DFT results

* Gd3YV4O16 (C222): r2SCAN+U theoretical band gap with SOC 3.38 eV
* Sb3AsTe6 (P21/m), (10-3) surface: r2SCAN+D4 surface energy γ 0.2 J/m2
* Ba3Sn2 (P43212): Boltzmann equation in r2SCAN coherence fraction κ_C/(κ_P + κ_C) at 300 K from r2SCAN BTE calculations 19.43 %, κ_L,max/κ_L,min at 300 K (r2SCAN, BTE) 1.02, smallest principal value of the lattice thermal conductivity tensor at 300 K calculated with the r²SCAN functional 0.71 W/m·K, average phonon linewidth-to-frequency ratio at 300 K from the Boltzmann transport equation with r2SCAN 2.14 %, direction-averaged lattice contribution to the thermal conductivity at 300 K from Boltzmann transport theory at the r2SCAN level 0.72 W/m·K
* B2 ScCu: r2SCAN+rVV10 average volume per atom 17 Å³ per atom [measured: volume = 17.26 Å³/atom (diffraction)]
* triclinic Cu₂Nb₂O₇ (P1̄, no. 2): r2SCAN+U average volume per atom 13 Å³ per atom
* tetragonal Sc₄CoNi₂ (I4/mmm, no. 139): r²SCAN modulus of rigidity 48 GPa, Young's modulus 122 GPa
* tetragonal ScZnAl₂ (P4/mmm, no. 123): anisotropic Eliashberg theory in r2SCAN superconducting transition temperature from anisotropic Eliashberg theory in r2SCAN, including any correction for spin-orbit coupling 0.0 K
* rhombohedral HfZrC₂ (R3̄m, no. 166): r²SCAN modulus of rigidity 183 GPa, Young's modulus 437 GPa
* Zn2GeSiP4 (I-4): HSE06 heat of formation -0.3 eV/atom
* Na3AgSn2O6 (C2/m): r2SCANh magnetic moment 0.0 μB/atom
* CaO (F-43m): HSE06 static dielectric constant ε_0 7 [measured: CaO (phase not stated): static permittivity = 11.8 (granules)]
* Zr2Te3 (R-3): r2SCAN, from the optical spectrum ħω_p (Drude) 2.46 eV
* orthorhombic Ga₄P₃N (Amm2, no. 38): r2SCAN+rVV10 average volume per atom 18 Å³ per atom
* orthorhombic Zr₃AlN (Cmcm, no. 63): linear response in r2SCAN λ 0.37
* SnSbSe (C2/m): rev-vdW-DF2 magnetic moment 0.0 μB/atom
* hexagonal Mg(SH)Cl (P6₃mc, no. 186): r2SCAN+rVV10 heat of formation -1.3 eV/atom